Simulation summary

When B1 silver chloride is calculated with HSE06@PBE, the theoretical band gap is 2.35 eV. Experimentally, AgCl (Fm-3m) has a band gap of 3.2 eV (298 K).

When In₃Ga₄AlSe₈ [P3m1] (-1% axial strain in the [11̄00] direction) is calculated with PBE+D3(BJ), the theoretical band gap is 0.70 eV.

We ran PBE+D2 on ordered Sc₀.₆₂₅Al₀.₃₇₅N [Pm] (Pm-ordered, unlike-pair fraction 33%) and found that its theoretical band gap is 0.49 eV.

When SnCSi₂O₈ [P3m1] (under 4.5 GPa) is calculated with HSE06@PBE, the theoretical band gap is 5.02 eV.

We ran GGA-PBE on In3AlSb3As [Pmmm] (-0.8% uniaxial strain along [100]) and found that its theoretical band gap is 0.00 eV.

We ran HSE06@PBE on wurtzite ZnS [P63mc] (-0.75% biaxial strain in the (10-10) plane) and found that its theoretical band gap is 3.50 eV. In experiments on unstrained ZnS (2H, P63mc), the band gap is 3.91 eV (2 K, gap at Gamma).

When YAl3N4 [Cmmm] (+1.5% biaxial strain in the (001) plane) is calculated with GW (G0W0@PBE), the theoretical band gap is 2.64 eV.

When 1T-hafnium disulfide [P3̄m1] (biaxial ε∥ = +2%, (0001) plane) is calculated with r²SCAN, the theoretical band gap is 1.06 eV. Experimentally, unstrained HfS2 (1T octahedral layered, P-3m1) has a band gap of 1.96 eV.

We ran GGA-PBE on perovskite cesium cadmium fluoride (biaxial ε∥ = +1%, (111) plane) and found that its theoretical band gap is 3.19 eV.

We ran GGA-PBEsol on Sc2InGaO6 [P-3m1] and found that its theoretical band gap is 2.28 eV.

We ran r2SCAN+D3(BJ)-ATM on SrCaZrTiO₆ [P4̄2c] (+1% axial strain in the [001] direction) and found that its theoretical band gap is 3.21 eV.

When rock-salt indium arsenide is calculated with PBE+D3, the theoretical band gap is 0.00 eV. In experiments on InAs (F-43m), the band gap is 0.36 eV.